Calculated properties

MgAlGaSnAs<sub>4</sub> (space group I-4), pressure: 3 GPa; GGA-PBEsol; volume per atom: 23.9 Å³/atom
rocksalt CdO; MS-B86bl; volume per atom: 13.5 Å³/atom; vs observed: volume 12.94 Å³/atom (diffraction)
LaCo<sub>2</sub>B<sub>2</sub> (space group I4/mmm), pressure: 3 GPa; optB88-vdW; volume per atom: 13.1 Å³/atom
γ-Mg<sub>2</sub>GeO<sub>4</sub>, pressure: 9 GPa; WC; volume per atom: 9.7 Å³/atom; vs observed: Mg2GeO4 (Fd-3m) at ambient pressure: volume 10.01 Å³/atom (diffraction)
Cu<sub>3</sub>Au<sub>2</sub>Sn (space group C2/m), (010) in-plane biaxial strain of -3%; PET-OMAD-S (machine-learned potential); volume per atom: 15.1 Å³/atom
ordered Sc<sub>0.75</sub>In<sub>0.25</sub>N (space group Pm-3m), pressure: 3 GPa; GGA-PBEsol; volume per atom: 11.4 Å³/atom
SrNiRuSiGe (space group C222<sub>1</sub>); GGA-PBEsol; volume per atom: 17.4 Å³/atom
Fe<sub>2</sub>Pt (space group Cmmm); MACE-MPA-0 (machine-learned potential); volume per atom: 13.4 Å³/atom
ordered Ba<sub>0.75</sub>Ca<sub>0.25</sub> (space group Pm-3m); BEEF-vdW; volume per atom: 58.5 Å³/atom
MnIrCoGe (space group F-43m); PET-OMat-S (machine-learned potential); volume per atom: 13.3 Å³/atom
Mn<sub>3</sub>Co (space group Pmmm); SevenNet-0 (machine-learned potential); volume per atom: 10.6 Å³/atom
TiNiGe (space group Pnma); rev-vdW-DF2; volume per atom: 14.0 Å³/atom
Hg4S3Se (space group I4/mmm); PET-MAD-S 1.6 (machine-learned potential); volume per atom: 21.9 Å³/atom
La2S3 (space group P-3m1); GGA-PBEsol; volume per atom: 25.6 Å³/atom; vs observed: La2S3 (Pnma): volume 25.78 Å³/atom (diffraction)
HfPdNiCu (space group Pmmm); LDA; volume per atom: 13.6 Å³/atom
CaAuP (space group P63/mmc); GGA-PBEsol; volume per atom: 20.2 Å³/atom; vs observed: volume 20.47 Å³/atom (diffraction)